Formula	Symmetry	Method	Bulk elastic modulus [GPa]	experiment
CoCO₃	R-3c	GGA-PBE	116	bulk modulus = 125 GPa (calcite structure, powder, 300 K, high-pressure energy-dispersive XRD)